Computed values

According to DFT (PBEsol), AlSc2N3 in No. 71 has a crystal density of 4.274 g/cm^3, an average distance from each atom to its closest neighbor of 2.126 Å, a cell length a of 3.059 Å, a lattice parameter b of 4.413 Å, a c-axis length of 9.147 Å and a mean distance d_avg of the 6 nearest atoms from the Al site of 2.131 Å. Experimentally, SrSe (Fm-3m) has a volume of 30.23 Å³/atom (diffraction). According to DFT (PBE), rock-salt SrSe in Fm-3m has a mean atomic volume of 31.5 A^3/atom.